Calculated properties

Q: What does GGA-PBEsol give for Sc₄P₂SbAsO₁₆ in #71 (uniaxial [010] strain of +2.4%)?
A: The cell volume per atom is 11 Å³ per atom.

Q: What does PET-OMAD-S (machine-learned potential) give for In₄SbSe₃ in #139 (biaxially strained by -0.5% in the (001) plane)?
A: The cell volume per atom is 25 Å³ per atom.

Task: estimate the GGA-PBEsol result for CaMgFeGa₂ in #123 (remark: not the ground state; doubtful).
Answer: cell volume per atom 20 Å³ per atom

Q: What does HSE06+D3 give for C₆H₇FO₃ in #1?
A: The cell volume per atom is 8 Å³ per atom.
In the lab, it shows a volume of 8.39 Å³/atom (150 K, diffraction).

Q: What does GGA-PBEsol give for FePd2PtNi4 in Pmmm (remark: doubtful: it relaxed to a cell whose proportions differ from the given one's by over 8%)?
A: The cell volume per atom is 12 Å³ per atom.

Task: estimate the SevenNet-l3i5 (machine-learned potential) result for RuCoSi in #129 (biaxially strained by +3% in the (001) plane).
Answer: cell volume per atom 13 Å³ per atom

Task: estimate the r²SCAN result for Pd₈Se₇S in #1 (at a pressure of 4.5 GPa).
Answer: cell volume per atom 19 Å³ per atom

Q: What does r2SCAN+rVV10 give for TaW₃Te₈ in #187?
A: The cell volume per atom is 26 Å³ per atom.